Computed values

Compound & Symmetry & Method & Heat of formation [eV atom⁻¹] & experiment \\
\hline
CaHf4O9 & P-1 & r²SCAN & -3.77 & - \\
KTi4As3O2 & P4/mmm & r²SCAN & -1.68 & - \\
SnGe2S5 & P41212 & r²SCAN+rVV10 & -0.41 & - \\
SrCaTiO4 & Pbcm & HSE06 & -3.16 & - \\
trinickel phosphide & I4/m & r²SCAN & -0.36 & Ni3P (I-4): formation enthalpy = -200.2 kJ/mol (298 K, relative to white phosphorus) \\
TiAuGa2 & P4/mmm & r²SCAN & -0.42 & - \\
Li3CaLuSiN4 & C2/m & r²SCAN & -1.12 & - \\
Li2Pd2Be & Pm & r²SCAN & -0.44 & - \\
CaAg2SiS4 & I222 & r²SCAN+rVV10 & -0.95 & - \\
Sr2(CN2)F2 & Cmce & r²SCAN+rVV10 & -2.41 & - \\
CuGaOS & P21/c & HSE06 & -1.08 & - \\
anhydrous cadmium sulfate & Cmcm & HSE06 & -1.45 & CdSO4 (Pmn21): formation enthalpy = -933.2 kJ/mol (powder, standard thermochemical table) \\
Zr8Pb5C6 & P2/m & r²SCAN & -0.73 & - \\
Na2PdPtCuAg & P-1 & r²SCAN & -0.19 & - \\
FeGa4 & Im-3m & r²SCAN & -0.08 & - \\
Na7O2(PO4) & Pna21 & r²SCAN & -1.90 & - \\
Rb2MgAuAs & Cmcm & r²SCAN & -0.62 & - \\
Ba2O(O2) & I41/amd & HSEsol & -2.26 & - \\
Sc4Sn3O12 & P-1 & r²SCAN & -2.88 & - \\
RbGaTe2 & I-42d & r²SCAN+rVV10 & -0.80 & - \\
Ca4CdO5 & I4/m & HSE06 & -2.62 & - \\
AlCrO3 & R-3 & HSE06 & -2.74 & - \\
ThTaMoO6 & P21/c & r²SCAN+U+rVV10 & -3.21 & - \\
NaYTiNbO6F & P4122 & HSE06 & -3.14 & - \\
Sr3GeS4 & Pmn21 & HSE06 & -1.82 & - \\
ReRhIr2 & Cmcm & r²SCAN & -0.14 & - \\
Sc2Hf3Si3 & P63/mcm & r²SCAN & -0.78 & - \\
In2S & R-3m & r²SCAN+rVV10 & -0.39 & - \\
SrCdSiSe4 & Ama2 & r²SCAN & -1.15 & - \\
red copper oxide & Fd-3m & r²SCAN & -0.27 & Cu2O (cubic, Pn-3m): formation enthalpy = -0.5759 eV/atom (298 K) \\
ZnAl2GeN4 & Pmn21 & r²SCAN & -0.98 & - \\
Ca4Au2Se3 & P-3m1 & r²SCAN & -1.73 & - \\